Computed values

## FeRbS2 (Immm), Mn-for-Fe substitution, 1 in 8
DSH results
calculated widest gap in the density of states around EF: 2.197 eV
calculated HOMO-LUMO gap: 1.032 eV
M_tot per cell: 1 Bohr magnetons
largest local spin magnetic moment μ_spin: 4.107 Bohr magnetons

## ordered AlP0.75As0.25 (P3m1), Si-for-As substitution, 1 in 4
B3LYP results
remark: doubtful
calculated widest gap in the density of states around EF: 1.850 eV
M_tot per cell: 0.000 Bohr magnetons
largest local spin magnetic moment μ_spin: 0.000 Bohr magnetons

## ZrSSe (P63mc), neutral O in an interstitial position, 24-atom cell
r2SCANh results
calculated widest gap in the density of states around EF: 1.532 eV
calculated HOMO-LUMO gap: 1.532 eV
experiment: undoped ZrSSe (alloy, P-3m1): band gap = 1.32 eV (optical absorption)

## Sn2Ca3O7 (Cmc21)
SCAN+rVV10 results
calculated widest gap in the density of states around EF: 3.408 eV
calculated HOMO-LUMO gap: 3.408 eV

## SnPtS2Te2 (Pm)
HSE12 results
calculated widest gap in the density of states around EF: 0.741 eV
calculated HOMO-LUMO gap: 0.741 eV

## CuLaBaS2Se (Cmcm)
B3PW91 results
calculated widest gap in the density of states around EF: 2.747 eV
calculated HOMO-LUMO gap: 2.747 eV

## double perovskite OsFeCa2O6 (P21/c)
hybrid DFT (HSE06) results
calculated widest gap in the density of states around EF: 1.125 eV
calculated HOMO-LUMO gap: 1.125 eV
largest local spin magnetic moment μ_spin: 4.130 Bohr magnetons
experiment: band gap = 1.2 eV

## W2SrO6 (C2/m), neutral W monovacancy, 27-atom cell
DD-r2SCANH results
calculated widest gap in the density of states around EF: 5.817 eV
calculated HOMO-LUMO gap: 5.817 eV

## BaNb2O6 (Pbam), Ge substituting for O (site 3 of 3), 4.17% Ge
hybrid DFT (HSE06) results
calculated widest gap in the density of states around EF: 2.333 eV
calculated HOMO-LUMO gap: 1.315 eV
experiment: undoped BaNb2O6 (C2221): band gap = 3.84 eV (powder, diffuse reflectance)

## GeBi2Te4 (R-3m), Mo-for-Bi substitution, 1 in 8
GW (G₀W₀@r2SCAN) results
calculated widest gap in the density of states around EF: 0.648 eV
calculated HOMO-LUMO gap: 0.648 eV
experiment: undoped GeBi2Te4 (R-3m): band gap = 0.18 eV

## BiAlMg2O6 (R3), In-for-Al substitution, 1 in 4
hybrid DFT (HSE06) results
calculated widest gap in the density of states around EF: 2.961 eV
calculated HOMO-LUMO gap: 2.869 eV

## Ga6PAs5 (P31m)
DFT (r2SCAN) results
calculated widest gap in the density of states around EF: 1.151 eV
calculated HOMO-LUMO gap: 1.151 eV